DFT results

At the HSE06 level, Au on the Ga site (Au_Ga) (site 1 of 2) in monoclinic Ga₂S₃ in No. 9 (substitution level 1/24) shows a calculated widest gap near the Fermi level of 2.232 eV and a calculated gap between filled and empty levels of 0.637 eV. In the lab, undoped Ga2S3 (α, monoclinic, Cc) shows an optical gap of 3.44 eV.
According to r²SCAN+D3(BJ), Cl on the O site (Cl_O) in triclinic GaPOS₃ in No. 1 (x_Cl = 16.7%) (remark: doubtful) has a calculated widest gap near the Fermi level of 1.244 eV.
According to HSE06, a neutral Sc-on-Hf antisite (8-fold site) in ScHf2NbO8 in I-4 (24-atom cell) (remark: doubtful: a hybrid seldom loses a moment, so this one has probably kept a false state from its start) has a calculated widest gap near the Fermi level of 4.451 eV, a calculated gap between filled and empty levels of 0.000 eV, a net spin moment of the cell of 0.000 μB and a largest spin moment on one atom of 0.110 μB.
At the HSE06 level, orthorhombic Al₂AsSb in No. 25 shows a calculated widest gap near the Fermi level of 1.212 eV and a calculated gap between filled and empty levels of 1.212 eV.
At the r²SCAN+D4 level, P substituting for S in Rb3KS2 in P-4m2 (1 in 8) shows a calculated widest gap near the Fermi level of 0.825 eV and a calculated gap between filled and empty levels of 0.740 eV.
At the HSE06 level, Au on the Ag site (Au_Ag) in tetragonal CdCuAgGeSe₄ in No. 82 (substitution level 1/4) shows a calculated widest gap near the Fermi level of 0.711 eV and a calculated gap between filled and empty levels of 0.711 eV.
At the HSE06 level, In on the Si site (In_Si) (site 12 of 14) in rhombohedral GeSi₇ in No. 160 (substitution level 1/42) shows a calculated widest gap near the Fermi level of 0.686 eV and a calculated gap between filled and empty levels of 0.000 eV.
At the PBEsol level, delafossite CuLaO₂ in No. 166 shows a calculated widest gap near the Fermi level of 2.378 eV and a calculated gap between filled and empty levels of 2.378 eV.
At the DD-r²SCANH level, a neutral Mg-on-Ca antisite (Mg_Ca) (site 2 of 2) in rhombohedral MgCa₄Se₅ in No. 166 (calculated in a cell of 30 atoms) shows a calculated widest gap near the Fermi level of 3.594 eV and a calculated gap between filled and empty levels of 3.594 eV.
According to HSE12s, monoclinic Ga₃In₃Sc₂N₈ in No. 8 has a calculated widest gap near the Fermi level of 2.396 eV and a calculated gap between filled and empty levels of 2.396 eV.
At the r²SCAN+SOC level, Cl on the Te site (Cl_Te) in monoclinic CdCu₂SiS₂Te₂ in No. 5 (substitution level 1/8) shows a calculated widest gap near the Fermi level of 0.854 eV and a calculated gap between filled and empty levels of 0.000 eV.
At the DD-r²SCANH level, Ta on the Nb site (Ta_Nb) in monoclinic NbGdO₄ (substitution level 1/4) shows a calculated widest gap near the Fermi level of 5.717 eV, a calculated gap between filled and empty levels of 5.717 eV, a net spin moment of the cell of 28 μB and a largest spin moment on one atom of 6.955 μB. When undoped NbGdO4 (monoclinic fergusonite, C2/c) is measured, the band gap is 4.93 eV (powder, UV-vis diffuse reflectance).